Simulation summary

PbCdAg<sub>2</sub>O<sub>4</sub> in I-42m, no. 121 | DFT (r2SCAN) | lattice constant a 4.986 Å | cell length c 10.94 Å | crystal density 7.317 g cm⁻³ | ⟨d<sub>NN</sub>⟩ 2.165 Å | Ag–neighbour distance averaged over the 4 closest atoms 2.326 Å
tetragonal tungsten(VI) oxide in P4/ncc, no. 130 | rev-vdW-DF2 | formation energy from the elements -2.29 eV atom⁻¹ [lab value: WO3 (monoclinic, P21/c): formation enthalpy -842.7 kJ/mol, or -2.184 eV/atom (298 K)]
SnAgKF<sub>6</sub> in P312, no. 149 | SevenNet-0+D3(BJ) (machine-learned potential) | mean atomic volume 18.2 Å³/atom
Pb<sub>3</sub>S<sub>2</sub>Se in C2/c, no. 15, -2.4% biaxial strain in the (001) plane | DFT (r2SCAN) | mean atomic volume 26.9 Å³/atom
ordered Mg<sub>0.25</sub>Hg<sub>0.75</sub>S<sub>0.5</sub>Se<sub>0.5</sub> in R-3m, no. 166 | DFT (r2SCAN) | formation energy from the elements -0.45 eV atom⁻¹
Sb<sub>3</sub>S<sub>2</sub> in R-3m, no. 166 | WC | frequency of the lowest Γ-point optical mode (negative values denote imaginary frequencies) 48.24 1/cm
AlTl<sub>2</sub>AgF<sub>6</sub> in Fm-3m, no. 225 | hybrid DFT (HSE06) | computed band-gap energy 4.99 eV
AgCuS<sub>4</sub>O<sub>10</sub> in P-1, no. 2 | r²SCAN+D3(BJ) (remark: doubtful: it relaxed to a cell whose proportions differ from the given one's by over 8%) | computed band-gap energy 0.16 eV
Co<sub>3</sub>La<sub>2</sub>Ge in R-3m, no. 166, on the lattice of La2Rh3Ge | DFT (PBEsol) | computed band-gap energy 0.00 eV
C16 NiZr<sub>2</sub> in I4/mcm, no. 140 | WC | density of states within about 0.4 eV of the Fermi energy 1.168 states/eV per atom
CdBeGeTe<sub>4</sub> in I-4, no. 82 | PET-MAD-S 1.6 (machine-learned potential) | G<sub>VRH</sub> 19.02 GPa | VRH-averaged elastic modulus E 47.99 GPa | c<sub>11</sub> 48.12 GPa | c<sub>12</sub> 22.12 GPa | c<sub>13</sub> 27.79 GPa | c<sub>33</sub> 51.38 GPa
VNi<sub>2</sub>AgS<sub>4</sub> in P-42m, no. 111, +1.2% uniaxial strain along [110] | hybrid DFT (HSE06) (remark: doubtful) | computed band-gap energy 1.29 eV
triclinic CdIn₂TeSSe₂ in P1, no. 1 | DFT (r2SCAN) | direction-averaged optical dielectric constant 6.707 | n<sub>avg</sub> (long-wavelength limit, mean over directions) 2.590
ordered Cs<sub>0.25</sub>K<sub>0.5</sub>Li<sub>0.25</sub>Cl in Cmmm, no. 65 | hybrid DFT (HSE06) (remark: doubtful) | directional harmonic mean hole mass ⟨1/m<sub>h</sub>*⟩⁻¹ 1.776 m_0
SnPb<sub>3</sub>Se<sub>3</sub>Te in R3m, no. 160, -1% biaxial strain in the (0001) plane | DFT (r2SCAN) | computed direct gap E<sub>g</sub>,dir 0.546 eV
SbAlPAs in P-4m2, no. 115 | MN12-SX | computed band-gap energy 0.00 eV
211 MAX phase AlTa<sub>2</sub>C | DFT (PBEsol) (remark: without LO-TO splitting) | ω<sub>max</sub>(Γ) 682 1/cm
BiZn<sub>2</sub>Ba<sub>2</sub>SbF<sub>2</sub> in P4mm, no. 99 | DFT (PBEsol) (remark: doubtful) | frequency of the lowest Γ-point optical mode (negative values denote imaginary frequencies) 26.30 1/cm
AgScS<sub>2</sub> in P3m1, no. 156 | DFT (PBEsol) | directional harmonic mean hole mass ⟨1/m<sub>h</sub>*⟩⁻¹ 0.433 m_0 | G<sub>VRH</sub> 20.73 GPa | VRH-averaged elastic modulus E 57.25 GPa | c<sub>11</sub> 114.1 GPa | c<sub>12</sub> 54.41 GPa
silver indium telluride (AgInTe<sub>2</sub>) in C2/m, no. 12 | BEEF-vdW | mean atomic volume 28.8 Å³/atom [lab value: AgInTe2 (I-42d): volume 33.02 Å³/atom (diffraction)]
Al<sub>3</sub>Mo<sub>2</sub> in C2/m, no. 12 | DFT (PBEsol) | compression modulus 167 GPa
Be3ZnS3Se in P3m1 | DFT (PBEsol) | frequency of the lowest Γ-point optical mode (negative values denote imaginary frequencies) 74.46 1/cm
Na2CO3 in P63/mcm | hybrid DFT (HSE06) | mean atomic volume 11.0 Å³/atom [lab value: Na2CO3 (C2/m): volume 11.56 Å³/atom (295 K, diffraction)]
GaIrZrMg in F-43m, no. 216 | DFT (r2SCAN) | computed band-gap energy 1.17 eV